Simulation summary

According to DFT (r2SCAN), the (31-1) surface of CaGa4O7 (space group C2/c) has a surface formation energy of 1.1 J/m2.
According to QSGW with the vertex, MgZn4S5 (space group I-4) has a vertex-corrected QSGW band gap of 4.28 eV and a minimum vertical gap Eg,dir at the vertex-corrected QSGW level of 4.28 eV.
At the DFT (r2SCAN) level, the (112) surface of ScCuSi (space group Pnma) shows an E_vac − EF of 4.1 eV.
According to DFT (r2SCAN), Y3Pd2Au3 (space group P4/mmm) has a bulk elastic modulus of 105 GPa.
At the ensemble Monte Carlo (on r2SCAN's valleys corrected by HSE06) level, ZnAl2GeN4 (space group Pmn21) (bands: hse06, direction: fastest, kelvin: 300, field: 100, length: 50) shows a transient electron drift velocity averaged over the initial 50 nm at 100 kV/cm of 1.80 10⁷ cm/s and a Monte Carlo electron mobility along the field of 1000 cm²/Vs.
According to PBEsol, with the gap widened to HSE06's, ZnAlAsS (space group R3m) has an electronic dielectric constant with a scissor shift to the HSE06 band gap of 6.6 and a total (electronic + ionic) dielectric constant with the gap shifted to that of HSE06 of 9.7.
At the an optimally tuned hybrid level, Na2Ti6O13 (space group C2/m) shows a calculated VBM–CBM gap of 5.1 eV. As measured, it has a band gap of 3.5 eV (powder).
At the DFT (r2SCAN) level, La4Al2O9 (space group P21/c) shows a κ-weighted median phonon MFP (r2SCAN, BTE, 300 K) of 35.4 nm and a Γ_4ph/Γ_total of heat-carrying phonons at 300 K (r2SCAN, BTE) of 10.0 %.
According to r2SCAN, quasi-harmonic to first order, BiSc3Te2 (space group R-3m) has an αV/3 at 300 K (r2SCAN) of 12.5 ppm/°C, a linear thermal expansivity α averaged from 300 K to 1000 K using the r2SCAN meta-GGA of 13.1 ppm/°C, a r2SCAN Grüneisen parameter γ at 300 K of 1.571 and a thermal pressure coefficient αK_T at 300 K calculated with r²SCAN of 2.41 MPa/K.
According to DFT (r2SCAN), the (11-22) surface of α-Zr (space group P63/mmc) has an E_vac − EF of 3.5 eV. Measurements on Zr (P63/mmc) find a work function of 4.05 eV (photoelectric measurement).
According to DFT (r2SCAN), the (111) surface of cubic Ti2C has a surface formation energy of 2.5 J/m2.
According to DFT (r2SCAN), the (010) surface of NaNb2O4 (space group Pbcm) has an E_vac − EF of 1.4 eV.